Task: estimate the PET-MAD-S 1.6 (machine-learned potential) result for trigonal AlGa2N2P (No. 156).
Answer: formation energy per atom -0.65 eV per atom

Task: estimate the PET-OMat-S (machine-learned potential) result for tetragonal ordered FeS0.25Te0.75 (No. 99) (remark: doubtful: it includes the strain energy of another functional's geometry).
Answer: formation energy per atom -0.15 eV per atom

Task: estimate the PBEsol result for rhombohedral ZnSiN2 (zinc silicon nitride) (No. 160).
Answer: calculated min. direct gap 0.688 eV

Q: What does r2SCAN give for monoclinic PdSb2 (palladium diantimonide) (No. 15) (-1.2% biaxial strain parallel to (001))?
A: The total energy per atom referenced to zero strain is 2.720 meV per atom and the mean in-plane normal stress in the tension-positive convention is -1.395 GPa.

Task: estimate the PET-OMat-S (machine-learned potential) result for BaPbZr2O6 (Pmm2) (-2.4% uniaxial strain along [100]).
Answer: atomic volume 15.0 Å³ per atom

Task: estimate the PBEsol result for SnWO5 (Pmn21).
Answer: formation energy per atom -1.85 eV per atom

Task: estimate the PBE result for hexagonal BiIn2CaP (No. 186).
Answer: D(E) averaged from about 0.2 eV below to about 0.2 eV above E_F 0.105 states/eV per atom

Task: estimate the MACE-MPA-0 (machine-learned potential) result for trigonal Mg3SbBi (No. 156) (-0.8% biaxial strain parallel to (0001)).
Answer: total energy per atom referenced to zero strain 0.807 meV per atom and mean in-plane normal stress in the tension-positive convention -0.585 GPa

Q: What does PBE give for monoclinic Sn4Ni4CuAg7 (No. 6) (+2% biaxial strain parallel to (010))?
A: The lattice constant a is 5.926 Å, the cell length b is 4.353 Å, the c-axis lattice parameter is 10.82 Å, the crystal density is 9.209 g/cm3, the mean NN distance is 2.697 Å and the minimum distance from Ag to its nearest neighbors is 2.715 Å.

Task: estimate the PET-MAD-S 1.6+D3(BJ) (machine-learned potential) result for monoclinic BiAsN2F2 (No. 15).
Answer: lowest ω_opt(Γ) (< 0 if imaginary) 64.45 cm-1

Q: What does WC give for orthorhombic TiHfN (No. 65) (-3% biaxial strain parallel to (010))?
A: The calculated bandgap energy is 0.00 eV.

Task: estimate the rev-vdW-DF2 result for orthorhombic SbSBr (antimony sulfide bromide) (No. 62) (at the lattice parameters of SbSI).
Answer: average electron effective mass 0.42 mₑ

Q: What does MACE-MPA-0 (machine-learned potential) give for filled skutterudite Fe4LaSb12 ((111) plane strained biaxially by +2.25%, remaining dimensions unchanged)?
A: The total energy per atom referenced to zero strain is 14.79 meV per atom and the mean in-plane normal stress in the tension-positive convention is 4.309 GPa.

Q: What does LDA give for orthorhombic ClF3 (chlorine trifluoride) (No. 36)?
A: The atomic volume is 12.5 Å³ per atom.
As measured, ClF3 (P21/c) has a volume of 16.09 Å³/atom (diffraction).

Q: What does PBE give for rhombohedral SrTiO3 (strontium titanium trioxide) (No. 160) (+0.75% biaxial strain parallel to (11-20))?
A: The atomic volume is 12.5 Å³ per atom.
Experiment gives unstrained SrTiO3 (Pm-3m) a volume of 11.91 Å³/atom (diffraction).

Q: What does PBE give for orthorhombic ZnCd2S3 (No. 44) (under 3 GPa pressure)?
A: The longest Zn–neighbour distance in the first coordination sphere is 2.357 Å and the (V − V_0)/V_0 is -4.531 %.

Q: What does PBE give for rhombohedral SnMg2SiO6 (No. 146) (ε_[0001] = +3.6%, uniaxial)?
A: The lowest ω_opt(Γ) (< 0 if imaginary) is 179.1 cm-1, the mean clamped-ion dielectric constant is 3.562, the directionally averaged long-wavelength refractive index is 1.887 and the extraordinary minus ordinary refractive index is -0.094.

Task: estimate the PBE result for ScGaAl2O6 (R3).
Answer: ε(0) 15.1

Q: What does MACE-MPA-0 (machine-learned potential) give for trigonal ordered CdS0.5Se0.5 (No. 156) (-4.5% biaxial strain parallel to (0001))?
A: The total energy per atom referenced to zero strain is 28.71 meV per atom and the mean in-plane normal stress in the tension-positive convention is -3.755 GPa.

Q: What does r²SCAN+D3(BJ)-ATM give for rhombohedral Ga3YO6 (No. 146)?
A: The average electron effective mass is 0.31 mₑ.

Task: estimate the PBE result for Zn4HfSnO8 (P2/m).
Answer: reciprocal of the direction-averaged inverse hole effective mass 1.222 mₑ

Q: What does LDA give for trigonal Ge2Ga2Te5 (No. 164) (+2% biaxial strain parallel to (0001))?
A: The mean in-plane normal stress in the tension-positive convention is 1.530 GPa.

Q: What does GFN1-xTB (tight binding) give for Ga2AlP3 (Cc)?
A: The atomic volume is 22.1 Å³ per atom.

Q: What does PBE give for t-zirconium(IV) oxide?
A: The atomic volume is 11.6 Å³ per atom.
When it is measured, the volume is 11.13 Å³/atom (diffraction).